LiVO3 [C2/c, no. 15] was studied in DFT-PBE, where its theoretical band gap equals 3.00 eV. In experiments on it, the band gap is 3.1 eV (powder, 295 K, diffuse reflectance).
BaTiWO6 [P6322, no. 182] was studied in DD-r2SCANH with spin-orbit coupling, where its theoretical band gap equals 5.31 eV.
Within hybrid DFT (HSE06), Mg2ZnWO6 [R3, no. 146] is found to have a theoretical band gap of 4.59 eV.
Within DFT (r2SCAN), LiMn2FeO4 [I-42m, no. 121] is found to have a theoretical band gap of 0.94 eV.